Computed values

- Se2 Si1 (space group #72), -0.75% biaxial strain parallel to (100): PBE+D3(BJ) static relative permittivity 7.1
- Ba1 Se1 (space group #225), at the lattice parameters of SrSe: LDA static relative permittivity 12.3; vs experiment: unstrained Ba1 Se1 (Fm-3m): static permittivity 10.7
- wurtzite CuI, uniaxially strained by +3% along [0001]: PBE (remark: doubtful) static relative permittivity 8.0; vs experiment: unstrained CuI (F-43m): static permittivity 6.5
- vacancy-ordered double perovskite Cs₂TeCl₆, pressurized to 3 GPa: PBEsol static relative permittivity 6.9
- K1 Na1 Se1 (space group #129): PBEsol static relative permittivity 6.7
- ZnCdSeTe (space group P3m1): PBEsol (remark: doubtful) static relative permittivity 11.3
- F2 H1 Na1 (space group #166), uniaxially strained by -1.2% along [0001]: PBEsol static relative permittivity 4.2
- anatase-type SnO₂: PBEsol static relative permittivity 9.6; vs experiment: SnO2 (P42/mnm): static permittivity 9 (ceramic)
- Mg3Zn2CdS3Se3 (space group P31m), -1.2% uniaxial strain along [0001]: PBEsol static relative permittivity 8.5
- ScGaN2 (space group P3m1), +1.5% biaxial strain in the (11-20) plane: PBEsol static relative permittivity 13.2
- willemite-II Si3N4 (space group I-43d): PBE static relative permittivity 9.5; vs experiment: Si3N4 (phase not stated): static permittivity 7.6 (commercial sintered ceramic (IRBAS))
- La1 Li3 P1 Sb1 (space group #156): PBE (remark: doubtful) static relative permittivity 29.4
- O6 Pb2 Ti1 Zr1 (space group #99): PBE static relative permittivity 154.2; vs experiment: PbZr0.5Ti0.5O3 (tetragonal perovskite, mainly c-axis oriented, slight rhombohedral content, P4mm): static permittivity 250 (film, along c, 300 K, LCR meter)
- GeSiO4 (space group P2): r2SCAN static relative permittivity 5.2
- Al1 In2 N4 Y1 (space group #156): PBE (remark: doubtful) static relative permittivity 13.7
- alpha-quartz SiO₂ (space group #152), -3% biaxial strain parallel to (0001): PBEsol static relative permittivity 4.8; vs experiment: unstrained SiO2 (quartz, P3121): static permittivity 4.5 (at 1.8 GHz)